* Zn₂CaSe₃ in Cc: r2SCAN volume 26.3 Å³/atom
* ZnNdKTe₃ in Cmcm: r2SCAN volume 35.0 Å³/atom
* InNbHf₂ in Cmcm: r2SCAN+rVV10 volume 20.4 Å³/atom
* PbBa₂TeO₆ in C2/m: HSE06 volume 16.2 Å³/atom
* TaMnCu₆Se₈ in F4̄3m: r2SCAN volume 22.4 Å³/atom
* Cs3KS4 in Immm: r2SCAN+rVV10 volume 36.7 Å³/atom
* Ni₇Ge in Fm3̄m: PBEsol volume 10.7 Å³/atom
* tetragonal zircon bismuth orthovanadate: r2SCAN+rVV10 volume 14.2 Å³/atom; vs measured: volume = 14.63 Å³/atom (diffraction)
* ZnCuNiZr in F4̄3m: r2SCAN volume 14.3 Å³/atom
* GaCaN in P4/nmm: r2SCAN+rVV10 volume 15.7 Å³/atom; vs measured: volume = 16.05 Å³/atom (diffraction)
* Zr₂Se₃ in R3̄: r2SCAN volume 23.7 Å³/atom
* sodium indium double tungstate (NaInW₂O₈) in P2/c: PBE0 volume 12.4 Å³/atom; vs measured: volume = 12.27 Å³/atom (diffraction)
* Ni₄Nb in I4/m: r2SCAN volume 11.7 Å³/atom
* Ru3Si7 in Im-3m: r2SCAN volume 14.7 Å³/atom
* YbVO3 in P-1: r2SCAN+U volume 10.9 Å³/atom; vs measured: YbVO3 (Pnma): volume = 10.99 Å³/atom (diffraction)
* Zn₃Ag₂La in P6/mmm: r2SCAN volume 19.2 Å³/atom
* sulvanite-type copper vanadium telluride in P4̄3m: r2SCAN volume 25.7 Å³/atom
* ZnLaCsTe₃ in Cmcm: HSE06 volume 40.1 Å³/atom; vs measured: volume = 37.97 Å³/atom (153 K, diffraction)
* LaBaO in P4/nmm: r2SCAN+rVV10 volume 38.4 Å³/atom
* LiCoSbO4 in Imma: r2SCAN+U+rVV10 volume 11.3 Å³/atom
* Mn₂BaO₄ in Pbcn: r2SCAN+U volume 14.2 Å³/atom
* cobalt dititanate (CoTi₂O₅) in Cmcm: r2SCANh volume 11.3 Å³/atom
* Fe4CoAl in P4/mmm: r2SCAN volume 11.9 Å³/atom
* TiMnNaTe₄ in Pm: r2SCAN volume 30.3 Å³/atom
* ordered Sr₀.₅Ca₀.₅O₂ in C2/m: r2SCAN volume 13.0 Å³/atom
* FeLi₄Si₂O₇ in Cc: r2SCAN+U volume 10.1 Å³/atom
* Hg₇Na in Fm3̄m: r2SCAN volume 25.8 Å³/atom
* MgLiH₃ in R3c: r2SCAN volume 9.4 Å³/atom
* Ga₅Ni in I4/mcm: PBEsol volume 15.6 Å³/atom
* L12 TiZn3 in Pm-3m: r2SCAN volume 14.6 Å³/atom; vs measured: volume = 15.20 Å³/atom (diffraction)
* Bi₄RbSe₇ in C2/m: r2SCAN+rVV10 volume 32.6 Å³/atom
* GaPtMg₂ in P6₃/mmc: r2SCAN volume 17.7 Å³/atom